Computed values

## KPbLaCl6 (P-6, No. 174)
r2SCAN+rVV10 results
ΔEf: -2.30 eV atom⁻¹

## LiTl3Bi (I4mm, No. 107)
r2SCAN+rVV10 results
ΔEf: -0.06 eV atom⁻¹

## Ho2CuSb4 (C2/m, No. 12)
r2SCAN+rVV10 results
ΔEf: -0.76 eV atom⁻¹

## SO4Cl2 (C2)
vdW-DF3-opt2 results
ΔEf: -0.62 eV atom⁻¹

## Zr5Pb3O (P6_3/mcm, No. 193)
r²SCAN results
ΔEf: -0.90 eV atom⁻¹

## Ca(N3)2 (Fddd)
r2SCAN+rVV10 results
ΔEf: -0.26 eV atom⁻¹
expt.: formation enthalpy 3.5 kcal/mol (298 K)

## Pd4CuInGe (P4/mmm)
r²SCAN results
ΔEf: -0.45 eV atom⁻¹

## titanium phosphide (Fm-3m, No. 225)
GGA-PBEsol results
ΔEf: -1.18 eV atom⁻¹
expt.: TiP (P63/mmc): formation enthalpy -282.8 kJ/mol (298 K)

## indium monotelluride (C2/m, No. 12)
r²SCAN results
ΔEf: -0.43 eV atom⁻¹
expt.: InTe (I4/mcm): formation enthalpy -71.2 kJ/mol (298.15 K, direct synthesis in a calorimetric bomb)

## Ti3C2O (P6_3/mmc, No. 194)
r²SCAN results
ΔEf: -1.63 eV atom⁻¹

## YAl2Ge2 (P-3m1, No. 164)
r²SCAN results
ΔEf: -0.48 eV atom⁻¹

## Rb2LiPO4 (F-43m, No. 216)
r²SCAN results
ΔEf: -2.41 eV atom⁻¹

## cadmium orthosilicate (I-42m, No. 121)
r²SCAN results
ΔEf: -2.03 eV atom⁻¹

## Sr2SiS3F2 (Pnma, No. 62)
r²SCAN results
ΔEf: -2.57 eV atom⁻¹

## Lu2ScIn (P4/mmm, No. 123)
r²SCAN results
ΔEf: -0.31 eV atom⁻¹

## ZnCrF8 (R-3)
r2SCAN+rVV10 results
ΔEf: -2.14 eV atom⁻¹

## lead tin fluoride (Aem2, No. 39)
r2SCAN+rVV10 results
ΔEf: -2.53 eV atom⁻¹

## LiGa2 (P6/mmm)
GGA-PBE results
ΔEf: -0.23 eV atom⁻¹

## HfZr2N3 (I4/mmm, No. 139)
r²SCAN results
ΔEf: -1.92 eV atom⁻¹

## Mg2AgIn (Fm-3m, No. 225)
r²SCAN results
ΔEf: -0.14 eV atom⁻¹

## BaHgI2 (Fm-3m, No. 225)
r2SCAN+rVV10 results
ΔEf: -1.48 eV atom⁻¹

## silicon carbide (P6_3/mmc, No. 194)
r2SCAN+rVV10 results
ΔEf: 0.24 eV atom⁻¹
expt.: SiC (phase not stated): formation enthalpy -65.3 kJ/mol (298 K)

## CsHfF5 (Cmm2, No. 35)
r²SCAN results
ΔEf: -3.83 eV atom⁻¹

## Sc2PCl2 (P-3m1)
r2SCAN+rVV10 results
ΔEf: -2.16 eV atom⁻¹